We ran HSEsol on monoclinic Cu2SiS3(010) (film 11.0 angstroms in thickness) and found that its E_vac − E_CBM is 4.54 eV.

We ran r²SCAN on the point defect Cu_Pt (13-fold site) in Pt2PdGe in Fmmm, No. 69 (sublattice concentration 1/16) and found that its electronic DOS in a window of about ±0.4 eV centered on the Fermi energy is 0.303 states/eV per atom.

We ran r2SCANh on BiS2 in C2/m, No. 12 and found that its computed widest band gap in the vicinity of the Fermi level is 1.787 eV and its computed energy gap between occupied and unoccupied states is 1.787 eV. In the lab, BiS2 (C2/m) shows an optical gap of 1.1 eV (at an unstated temperature, by UV-Vis-NIR spectroscopy).

When Pd4SiP in I41/amd, No. 141 is calculated with GGA-PBEsol (remark: without LO-TO splitting), the ω_max(Γ) is 348 cm-1.

We ran sX-LDA on Al substituting for Ti in ilmenite NiTiO3 in R-3 (1 in 8) (remark: not the ground state) and found that its computed widest band gap in the vicinity of the Fermi level is 4.292 eV, its computed energy gap between occupied and unoccupied states is 0.028 eV, its total spin magnetic moment of the cell is 15 μ_B and its largest atomic spin magnetic moment is 1.808 μ_B.

We ran r²SCAN on the (110) surface of LiTaIrAl in F-43m (10.8 Å film) and found that its workfunction is 3.73 eV.

When Cu6Zn in R-3 is calculated with HSE (remark: doubtful: it includes the strain energy of another functional's geometry), the formation energy is -0.04 eV/atom.

We ran r²SCAN on AgCu4 in C2/m, No. 12 and found that its computed band gap is 0.00 eV.

When Cu2NiPd4 in C2/m, No. 12 is calculated with r²SCAN, the average distance between Pd and its 12 nearest neighbours is 2.703 Å and the average distance between Ni and its 12 nearest neighbours is 2.637 Å.

We ran AM05 on the neutral point defect Zr_i in Ni2ZrSnO6 in R3, No. 146 (40 atoms per supercell) (remark: not the ground state) and found that its total spin magnetic moment of the cell is 14 μ_B and its largest atomic spin magnetic moment is 1.446 μ_B.

When the point defect Pb_Hf (site 1 of 2) in Hf2TaNb3N6 in P3m1, No. 156 (sublattice concentration 1/8) is calculated with BEEF-vdW (remark: doubtful: the average over energy may be far from the value at the Fermi level itself, and can even change the other way), the electronic DOS in a window of about ±0.4 eV centered on the Fermi energy is 0.296 states/eV per atom.

We ran HSE on the neutral point defect Vac_Ge in Si4C3Ge in Pmc21, No. 26 (vs. pure elements, 32 atoms/cell) (remark: doubtful: it includes the strain energy of another functional's geometry) and found that its formation enthalpy is 3.33 eV.

We ran r2SCAN+SOC on the point defect Se_P (next to 6 Ti) in HfTi3As2P2 in P3m1, No. 156 (sublattice concentration 1/8) and found that its substitution energy is 0.44 eV.

We ran GGA-PBEsol on the neutral point defect Ca_Pb in CaPbHf2O6 in Imm2, No. 44 (vs. pure elements, 40 atoms/cell) and found that its formation enthalpy is -4.16 eV.

When the point defect Fe_Co (site 2 of 3) in Co5Ni6Cu in Cmmm, No. 65 (sublattice concentration 1/15) is calculated with HSEsol (remark: doubtful: the run may have ended in a false, metastable or unconverged electronic or spin state), the electronic DOS in a window of about ±0.4 eV centered on the Fermi energy is 0.286 states/eV per atom, the DOS spin polarization near E_F is -26.20 % and the total spin magnetic moment of the cell is 42.7 μ_B.

We ran r2SCAN+rVV10 on the point defect Zn_Cu in Sc3Cu in Pnma, No. 62 (sublattice concentration 1/8) and found that its substitution energy is -0.13 eV.

We ran HSE on CrMnRuSb(110) in F-43m, No. 216 (film 6.5 angstroms in thickness) and found that its computed band gap is 0.00 eV.

We ran rev-vdW-DF2 on the point defect In_Sb in PdPt2Sb2 in R-3m, No. 166 (sublattice concentration 1/14) and found that its electronic DOS in a window of about ±0.4 eV centered on the Fermi energy is 0.405 states/eV per atom.

When MgSn4Te5(11-20) in R-3m, No. 166 (film 6.6 angstroms in thickness) is calculated with HSE03 (remark: doubtful: it includes the strain energy of another functional's geometry), the E_surf is 0.38 J m⁻².

When pyrite-type PbO2 is calculated with SevenNet-0 (machine-learned potential), the volume is 13.6 Å^3/atom. In the lab, PbO2 (P42/mnm) shows a volume of 13.88 Å³/atom (diffraction).

When the neutral point defect Vac_As (site 1 of 3) in Ba2AgCu3As4 in P-4m2, No. 115 (30 atoms per supercell) is calculated with SOGGA, the electronic DOS in a window of about ±0.4 eV centered on the Fermi energy is 0.365 states/eV per atom.

When CsHO in Pnma, No. 62 is calculated with HSE, the computed widest band gap in the vicinity of the Fermi level is 5.251 eV and the computed energy gap between occupied and unoccupied states is 5.251 eV.

When ZrCo2Ni4 in I4/mmm is calculated with GGA-PBEsol, the bulk modulus B_0 is 208 GPa.

We ran HISS on double perovskite Sr2CoTeO6 and found that its computed widest band gap in the vicinity of the Fermi level is 4.236 eV, its computed energy gap between occupied and unoccupied states is 4.236 eV and its largest atomic spin magnetic moment is 2.720 μ_B. In experiments on it, the ordered moment is 2.15 μB (for Co, at 2.9 K, by neutron diffraction, on a powder).

When Ti2Sn(10-10) in P63/mmc, No. 194 (film 16.3 angstroms in thickness) is calculated with r²SCAN, the average nearest-neighbour interatomic distance is 2.748 Å, the slab thickness between the outermost nuclei is 15.42 Å and the minimum atomic pair distance r_min is 2.695 Å.

When SrZn(001) in Pnma, No. 62 (film 9.3 angstroms in thickness) is calculated with HSE, the workfunction is 2.66 eV.

When the point defect Al_In (site 1 of 5) in In5GaP4Sb2 in Pm, No. 6 (sublattice concentration 1/10) is calculated with PBE0-1/3, the computed widest band gap in the vicinity of the Fermi level is 1.486 eV and the computed energy gap between occupied and unoccupied states is 1.486 eV.

We ran vdW-DF3-opt1 on ZrRh5Al4(110) in P4/mmm, No. 123 (film 8.4 angstroms in thickness) (remark: doubtful: it includes the strain energy of another functional's geometry) and found that its E_surf is 2.17 J m⁻².

We ran r²SCAN on Ir2Pt2Ni3 in C2/m, No. 12 and found that its total magnetic moment per atom is 0.58 μB/atom.

When K3OBr(100) in P4/mbm, No. 127 (film 10.9 angstroms in thickness) is calculated with SCAN+rVV10 (remark: doubtful: it includes the strain energy of another functional's geometry), the E_surf is 0.35 J m⁻².

We ran GGA-PBEsol on Cl substituting for Br (5-fold site) in Li2MnBr4 in Cmmm (1 in 16) and found that its computed widest band gap in the vicinity of the Fermi level is 1.508 eV and its computed energy gap between occupied and unoccupied states is 1.508 eV.

We ran GGA-PBEsol on the point defect Sn_Au in Au in Im-3m, No. 229 (sublattice concentration 1/54) and found that its substitution energy is -0.17 eV.